DFT results

- L12 TiZn3 [Pm-3m]: DFT-PBEsol V/N 14.4 Å³/atom; vs lab value: volume = 15.20 Å³/atom (diffraction)
- Cd4SSe2Te [#25], -3% uniaxial deformation along [100]: PET-OMAD-S (machine-learned potential) V/N 28.3 Å³/atom
- Ba2BiMn2Sb3 [#107], -1.5% biaxial strain parallel to (001): DFT-PBE V/N 30.8 Å³/atom
- BiSbTe3 [R3m]: PET-OMat-S+D3(BJ) (machine-learned potential) V/N 32.9 Å³/atom
- HfZrO4 [Pc]: PET-OMat-S+D3(BJ) (machine-learned potential) V/N 11.6 Å³/atom
- AlGe2O6Ta [#225], at 6 GPa: DFT-PBE V/N 11.2 Å³/atom
- GeN2OSi [#8]: DFT-PBE V/N 13.1 Å³/atom
- HfN6W5 [#162]: PET-OMat-S (machine-learned potential) V/N 10.5 Å³/atom